1. GeIrNiSi (Pmn2₁): SevenNet-l3i5 (machine-learned potential) arithmetic mean of the Voigt and Reuss shear moduli 39.83 GPa, isotropic Young's modulus in the Voigt–Reuss–Hill (VRH) scheme 110.2 GPa
2. STe₂V₂ (P6̄m2), spin polarisation off: DFT (PBEsol) a-axis lattice constant 3.740 angstrom, cell parameter along the c axis 8.696 angstrom, ρ 6.135 g/cm^3, ⟨dNN⟩ 2.485 angstrom
3. AlInN2 (P-4m2), on the lattice of ScInN2: DFT (PBE) softest optical mode frequency at q = 0 (negative if unstable) 188.3 cm⁻¹
4. ordered MoSe₁.₂Te₀.₈ (P3m1): HSE06 hybrid DFT (remark: doubtful: the step to a band edge, which was taken from another method's bands, may not hold here) theoretical electronic band gap 0.00 eV
5. wurtzite CdTe (P6₃mc), at p = 0.5 GPa: Stillinger-Weber (force field) V/N 33.8 A^3/atom; vs measured: CdTe (F-43m) at ambient pressure: volume = 34.01 Å³/atom (diffraction)
6. beta-quartz O₂Si, under biaxial strain of +2.4% in the (0001) plane: DFT (PBE) softest optical mode frequency at q = 0 (negative if unstable) 40.56 cm⁻¹, mean electronic dielectric constant ε∞ 2.353; vs measured: unstrained O2Si (amorphous): electronic permittivity = 2.13
7. CoGePt₃Si₃ (Pm), -1.5% [100] uniaxial strain: PET-OMat-S (machine-learned potential) V/N 14.7 A^3/atom
8. β-NaFeO2-type GeN₂Zn, -1.5% (100) biaxial strain, out-of-plane dimension fixed: GLLB-SC theoretical electronic band gap 2.97 eV; vs measured: unstrained GeN2Zn (Pna21): band gap = 3.2 eV (powder, diffuse reflectance at room temperature)
9. Ba₄O₈TaV (C2/m): PBE+U theoretical Eg sampled on the k-grid (possibly larger than the full-zone gap, set to 0 when less than 0.1 eV) 0.00 eV
10. HfZrTi2O8 (I-4), +1.2% biaxial strain in the (001) plane: MACE-MPA-0 (machine-learned potential) V/N 11.2 A^3/atom
11. fluorite-type Al2Cu (Fm-3m): LDA (VWN) (remark: doubtful: it includes the strain energy of another functional's geometry) relative energy vs. the I4/mcm polymorph -24.94 meV/atom
12. CsK2 (P63/mmc): DFT-LDA density of states within about 0.4 eV of the Fermi energy 0.851 states/eV per atom
13. β-InSe (P63/mmc): PET-OMat-S+D3(BJ) (machine-learned potential) bulk modulus B0 28 GPa; vs measured: InSe (phase not stated): bulk modulus = 24 GPa
14. Ru2RhNi (P3m1): r2SCAN meta-GGA density of states within about 0.2 eV of the Fermi energy 1.182 states/eV per atom
15. La₂LuO₉Y₃ (Cm), under biaxial strain of -2% in the (100) plane: DFT (PBE) V/N 14.5 A^3/atom
16. FePd (Pm3̄m): r2SCAN meta-GGA (remark: not the ground state) net spin moment 1.81 μB per atom; vs measured: FePd (disordered fcc, Fm-3m): saturation moment per atom = 1.5 μB (298 K, atomically disordered)
17. Mo₃NbS₈ (P6̄m2), +1.5% [0001] uniaxial strain: DFT-LDA density of states within about 0.4 eV of the Fermi energy 0.189 states/eV per atom
18. ReSe₄V, atomically thin sheet, keeping the VReS₄ lattice: DFT (PBE) directional harmonic mean hole mass ⟨1/mh*⟩⁻¹ 1.191 mₑ
19. CuO₂Zn (Ima2): DFT (PBE) ρ 5.561 g/cm^3, ⟨dNN⟩ 1.961 angstrom, a-axis lattice constant 6.492 angstrom, lattice constant b 6.508 angstrom, cell parameter along the c axis 9.099 angstrom
20. NRhRu₃ (Pm3̄m): DFT (PBE) density of states within about 0.2 eV of the Fermi energy 0.967 states/eV per atom, arithmetic mean of the Voigt and Reuss shear moduli 136.9 GPa, isotropic Young's modulus in the Voigt–Reuss–Hill (VRH) scheme 353.4 GPa, elastic stiffness coefficient c11 520.9 GPa, elastic stiffness coefficient c12 161.3 GPa, elastic stiffness coefficient c44 114.0 GPa
21. ClCsI₂Sn (Pmmm), under biaxial strain of -0.5% in the (001) plane: DFT (PBEsol) a-axis lattice constant 4.492 angstrom, lattice constant b 5.406 angstrom, cell parameter along the c axis 8.314 angstrom, ρ 4.448 g/cm^3, ⟨dNN⟩ 3.152 angstrom, shortest Sn–neighbor distance in the first coordination shell 2.703 angstrom
22. AlAsGaP (P3m1), under biaxial strain of +0.5% in the (0001) plane: GLLB-SC theoretical electronic band gap 2.00 eV
23. GaSeTeTl (P3m1): HSE06 hybrid DFT theoretical electronic band gap 0.00 eV
24. ScInAlN3 (Cm), -3.6% biaxial strain in the (001) plane: PET-MAD-S 1.6+D3(BJ) (machine-learned potential) strain energy 36.38 meV/atom, half-trace of the in-plane stress tensor (compression negative) -10.41 GPa
25. CsKO (F4̄3m), +1.6% (111) biaxial strain, out-of-plane dimension fixed: DFT-LDA strain energy 2.087 meV/atom, half-trace of the in-plane stress tensor (compression negative) 0.976 GPa
26. HfO₆Sr₂Zr (Amm2): HSEsol theoretical electronic band gap 5.01 eV
27. zincblende FLi (F4̄3m): GW (G0W0@PBE) theoretical electronic band gap 12.22 eV; vs measured: FLi (Fm-3m): band gap = 13.6 eV (direct, at zone centre)
28. Al4C2Ge (R3m): DFT-LDA a-axis lattice constant 3.183 angstrom, cell parameter along the c axis 33.56 angstrom, ρ 3.462 g/cm^3, ⟨dNN⟩ 2.102 angstrom, shortest Ge–neighbor distance in the first coordination shell 2.531 angstrom, longest Ge bond length in the first coordination shell 2.531 angstrom
29. As₂Fe₂LiZn (P4mm): DFT (PBE) a-axis lattice constant 3.880 angstrom, cell parameter along the c axis 5.719 angstrom, ρ 6.438 g/cm^3, ⟨dNN⟩ 2.418 angstrom, shortest Fe–neighbor distance in the first coordination shell 2.345 angstrom, longest Fe bond length in the first coordination shell 2.744 angstrom
30. FeS, atomically thin sheet: DFT (PBE) WF 4.87 eV
31. GeIn₂O₇Si (Cm): DFT (PBE) CBM effective mass 0.29 mₑ
32. ordered NiGe₀.₂₅Si₀.₇₅ (Pm), under biaxial strain of +2% in the (001) plane: DFT (PBE) density of states within about 0.2 eV of the Fermi energy 0.273 states/eV per atom, strain energy 8.526 meV/atom, half-trace of the in-plane stress tensor (compression negative) 5.109 GPa